Calculated properties

Task: estimate the MS0 result for hexagonal AuLuSi in P-6m2, #187 (+1.5% uniaxial strain along [0001]).
Answer: V/N 19 Å3/atom
Experiment gives unstrained AuLuSi (P-6m2) a volume of 18.79 Å³/atom (diffraction).

Task: estimate the HSE06 result for orthorhombic Au5Cr3 in Cmmm, #65 (remark: not the ground state).
Answer: V/N 17 Å3/atom

Task: estimate the PBEsol result for monoclinic In5Cu2Ag in Cm, #8.
Answer: V/N 20 Å3/atom

Task: estimate the r²SCAN+rVV10 result for hexagonal GaOs6Mn in P-6m2, #187.
Answer: V/N 14 Å3/atom

Q: What does LDA give for 1T-palladium diselenide (-1.2% uniaxial strain along [0001])?
A: The V/N is 19 Å3/atom.
Experimentally, unstrained PdSe2 (Pbca) has a volume of 21.20 Å³/atom (diffraction).

Q: What does r2SCAN give for famatinite-type GaIn3As4 in I-42m, #121 (-1.5% uniaxial strain along [001])?
A: The V/N is 27 Å3/atom.

Task: estimate the r2SCAN result for tetragonal Lu4CGa2 in I4/mmm, #139.
Answer: V/N 22 Å3/atom

Task: estimate the rev-vdW-DF2 result for monoclinic Sn3Sb6Te11Se in Cm, #8.
Answer: V/N 32 Å3/atom